Simulation summary

Crystal, Symmetry, Case, experiment, Method, Remark, Result
hexagonal Mo3CrN4, P-6m2, -, -, PBEsol, -, average volume per atom 9.3 Å3/atom
hexagonal ordered Al3Si0.5Ge0.5, P-6m2, -, -, PBE+D3(BJ), -, mean density of states in a window of roughly ±0.4 eV centred on EF 0.435 states/eV per atom; enthalpy of mixing ΔH_mix from the P63/mmc end members Al3Ge and Al3Si 4.815 meV/atom
CaFeCoAs2, I-4m2, "(100) surface, 5.8 Å film", -, PBE, doubtful: the cell's symmetry or starting geometry may have kept it from a lower structure, workfunction 3.97 eV
MgCd2Zn3O6, -, "(10-10) film, about 10 Å thick ({11-20} on the underlying hexagonal axes), with Hg for the outermost Cd", -, PBE, -, calculated band-gap energy 1.24 eV
Cd3Ga2SnO8, Cm, -, -, revTPSS, doubtful, hole conductivity effective mass (directional harmonic mean) 1.268 m_0
hexagonal NbSnS2, P63/mmc, "Sn-site Al, site fraction 1/8", -, PET-OMAD-S (machine-learned potential), -, energy of substitution 0.37 eV
V2Mn, P-3m1, -, -, SevenNet-l3i5 (machine-learned potential), -, minimum optical phonon frequency ω_min at the Γ point (imaginary modes negative) 94.76 cm^-1
B19 MoIr, Pmma, -, volume = 14.64 Å³/atom (diffraction), PBE, -, average volume per atom 15.0 Å3/atom
monoclinic HfZr2Ti2N5, C2/m, "neutral Ti vacancy defect, 30-atom cell, μi = μi(pure element)", -, PET-OMat-S (machine-learned potential), -, defect formation energy 2.59 eV
HfZrS2Te2, -, two-dimensional structure, -, r2SCAN, -, calculated largest eigenvalue gap in the neighborhood of the Fermi level 0.275 eV; calculated E_LUMO − E_HOMO 0.016 eV
Ba2SnPbO6, I4/m, "(100) surface, 11.8 Å film", -, SevenNet-l3i5 (machine-learned potential), -, specific surface energy 0.83 J/m^2
MgZn2-type ZrRu2, -, "(10-10) slab, 13.3 Å thick", -, PBE, -, mean density of states in a window of roughly ±0.2 eV centred on EF 1.300 states/eV per atom
cubic CsKSe, F-43m, "(110) slab, 11.3 Å thick", -, SevenNet-0 (machine-learned potential), -, specific surface energy 0.14 J/m^2
tetragonal MnSnGe, P4/nmm, -, -, SevenNet-0 (machine-learned potential), not the ground state, elastic tensor component C44 8.58 GPa; Poisson's ratio (Voigt–Reuss–Hill average) 0.377; vL (polycrystal) 3.468 km/s; transverse elastic wave velocity in the polycrystal 1.540 km/s; elastic Debye temperature θD 198.7 K
tetragonal RuNiCu3, I4mm, -, -, LDA, -, mean density of states in a window of roughly ±0.2 eV centred on EF 1.012 states/eV per atom
Sc3AlN4, I4/mmm, -, -, PBEsol, -, average volume per atom 10.6 Å3/atom